vdW-DF-cx gives ZrWO$_5$ [Pmn2$_1$] (+1.2% biaxial strain in the (010) plane) a harmonic average of the effective mass of holes over crystal directions of 2.611 m₀.
PBE predicts that antiperovskite ZnCNi$_3$ has an electronic density of states near the Fermi level (within about 0.2 eV) of 0.840 states/eV per atom.
PBE gives SrPbHf$_2$O$_6$ [Pmm2] (+3% biaxial strain in the (001) plane) an average in-plane stress (tensile positive) of 8.142 GPa.
PBE predicts that WC-type NbN (at 4 GPa) has a lowest optical phonon frequency at Γ (imaginary shown as negative) of 514.4 cm-1.
PBE gives La$_2$MnSiO$_6$ [P4/mmm] a magnetic moment of 0.33 μB per atom.
PET-OMat-S (machine-learned potential) gives klockmannite CuSe [P6$_3$/mmc] (+0.8% biaxial strain in the (0001) plane) an average volume per atom of 20.7 A^3/atom. In experiments on unstrained CuSe (P63/mmc), the volume is 19.31 Å³/atom (diffraction).
PET-OMAD-S (machine-learned potential) predicts that Ag3Cu3Sn2 [Pm] has a bulk modulus K of 100 GPa.
PBE+D3(BJ) gives CuAlBr$_4$ [C2/m] an E$_{form}$ of -0.94 eV per atom.
r2SCAN gives ThTi2O6 [C2/m] (+1% uniaxial strain along [001]) an average volume per atom of 13.0 A^3/atom. As measured, unstrained ThTi2O6 (C2/m) has a volume of 12.84 Å³/atom (diffraction).
PBEsol predicts that Ge3Si [P3m1] (+0.75% biaxial strain in the (0001) plane) (remark: doubtful: the gap is so narrow that the bands may be crossed or inverted) has a calculated band-gap energy of 0.04 eV.
BLYP predicts that SrBi$_2$O$_6$ [P$\bar{3}$1m] has an average volume per atom of 17.8 A^3/atom. Experiment gives it a volume of 15.77 Å³/atom (diffraction).
PBE gives Ir a bulk modulus K of 348 GPa. Measurements on it find a bulk modulus of 355 GPa.